Calculated properties

At the DFT (r2SCAN) level, cubic antiperovskite Ca3AuN shows a volume per atom of 22.2 A^3/atom. In the lab, it shows a volume of 22.42 Å³/atom (diffraction).
According to r2SCAN+D3(BJ)-ATM, ZnMg3S3Se in R3m (on the lattice of CdMg3S3Se) has an average high-frequency dielectric constant of 4.281, a polarization-averaged long-wavelength refractive index of 2.069 and a double refraction (n_e − n_o) of -0.031.
According to hybrid DFT (HSE06), Li2AgIrCl6 in P-3m1 has a theoretical minimum vertical band gap of 3.556 eV.
According to r2SCAN+D3(BJ), InBi5S2Se2Te5 in Cm has a crystallographic density D_x of 7.046 g/cc, an average nearest-neighbor distance of 2.872 Å, a lattice constant a of 21.80 Å, a unit-cell parameter b of 4.231 Å, a cell length c of 10.65 Å and an angle β between the conventional lattice vectors a and c of 104.4 °.
According to SevenNet-l3i5 (machine-learned potential), Ti3Ir2CuGaAl2 in Amm2 has a formation enthalpy of -0.70 eV atom⁻¹.
At the DFT-PBEsol level, HfTiZrPd in P4mm shows a theoretical bandgap of 0.00 eV.
According to PET-MAD-S 1.6 (machine-learned potential), LiCu3TiTe4 in P-43m ((111) biaxial strain, ε = +1.5%) (remark: without LO-TO splitting) has an ω_max(Γ) of 305 cm^-1.
At the DFT-PBEsol level, Cs2Na2SIBr in I4mm shows a frequency of the lowest Γ-point optical mode (negative values denote imaginary frequencies) of 15.39 cm^-1, an average high-frequency dielectric constant of 3.142, a polarization-averaged long-wavelength refractive index of 1.773 and a double refraction (n_e − n_o) of 0.056.
According to DFT (r2SCAN), SnGe6Si in I-4 ((001) biaxial strain, ε = +3%) has an out-of-plane strain ε_⊥ for the (001) orientation of -2.217 %.
According to DFT (r2SCAN), D1a WNi4 has a c-axis resistivity–mean free path product of 8.682 10⁻¹⁶ Ω m².
At the DFT (r2SCAN) level, Ta2Al3 in Fdd2 shows a crystallographic density D_x of 9.188 g/cc, an average nearest-neighbor distance of 2.638 Å, a lattice constant a of 9.144 Å, a unit-cell parameter b of 13.20 Å, a cell length c of 5.306 Å and an avg. NN distance at the Ta site (13 neighbors) of 2.936 Å.
According to WC, Sb3GaP4 in P3m1 has an effective mass of electrons of 0.45 m_0.
At the DFT (r2SCAN) level, MgV4AlC2 in P-6m2 shows an electron-phonon resistivity at 300 K of 42.9 uOhm cm.
According to hybrid DFT (HSE06), CsRbAl2S4 in C2 (-3% uniaxial strain parallel to [010]) has a theoretical bandgap of 4.50 eV.
According to DFT (r2SCAN), BaCaZnBi2 in Cmc21 (+1% biaxial strain in the (001) plane) has a volume per atom of 33.8 A^3/atom.
At the hybrid DFT (HSE06) level, WCu4 in I4/mmm shows a density of states N(E) averaged over approximately E_F ± 0.2 eV of 0.334 states/eV per atom.
According to DFT (r2SCAN), Ga4AlAs5 in Imm2 has a lattice constant a of 4.011 Å, a unit-cell parameter b of 20.05 Å, a cell length c of 5.667 Å, a crystallographic density D_x of 4.960 g/cc and an average nearest-neighbor distance of 2.453 Å.
According to HSE06+D3(BJ), Nb2O2IBr3 in P1 has an effective mass of electrons of 0.84 m_0.
At the hybrid DFT (HSE06) level, B3N2P in C222 (at 6 GPa) shows a theoretical bandgap of 2.38 eV.
According to DFT (r2SCAN), Hg6MgS2Se5 in R3m (remark: without LO-TO splitting) has an ω_max(Γ) of 295 cm^-1.
At the DFT (r2SCAN) level, NiBiIn4 in P4/mmm shows a density of states N(E) averaged over approximately E_F ± 0.4 eV of 0.463 states/eV per atom.
According to r2SCAN+D3(BJ)-ATM, ScZn3InO6 in R3m (remark: doubtful: it includes the strain energy of another functional's geometry) has a formation enthalpy of -2.14 eV atom⁻¹.
At the rev-vdW-DF2 level, MoSTe in C2/m (remark: doubtful: it includes the strain energy of another functional's geometry) shows a formation enthalpy of -0.44 eV atom⁻¹.
At the DFT-PBEsol level, L21 NbRu2Al (+0.5% uniaxial strain parallel to [111]) (remark: without LO-TO splitting) shows an ω_max(Γ) of 308 cm^-1.